| Compound | Space group | Case | Functional | Computed electronic band gap [eV] | expt. |
|---|---|---|---|---|---|
| indium | I4/mmm | (110) in-plane biaxial strain of +1.5% | DFT-PBE | 0.00 | unstrained In (I4/mmm): band gap 0 eV (a metal, no gap) |
| ordered CsI$_{0.5}$Br$_{0.5}$ | P4/mmm | - | HSE06@PBE | 4.96 | - |
| B1 strontium selenide | - | - | DFT-HSE06 | 3.02 | band gap 3.81 eV (NaCl structure, 2 K, indirect, X-Gamma) |
| B1 lead(II) telluride | - | (001) in-plane biaxial strain of +1.5% | PBE0 | 1.65 | unstrained PbTe (rock salt, Fm-3m): band gap 0.19 eV (4 K, earlier experiment) |
| cubic scandium mononitride | - | (001) in-plane biaxial strain of -3.6% | AM05 | 0.00 | unstrained ScN (rock salt, Fm-3m): band gap 1.2 eV (ARPES) |
| zinc-blende InP | F-43m | +1.5% biaxial strain in the (111) plane, other dimensions held | DFT-PBE | 0.26 | unstrained InP (F-43m): band gap 1.3 eV (300 K) |
| ordered Ge$_{0.75}$Si$_{0.25}$ | P$\bar{4}$m2 | - | DFT-PBEsol | 0.22 | - |
| B1 barium telluride | - | uniaxial strain ε = -0.75% along [001] | PBE0@PBE | 2.82 | - |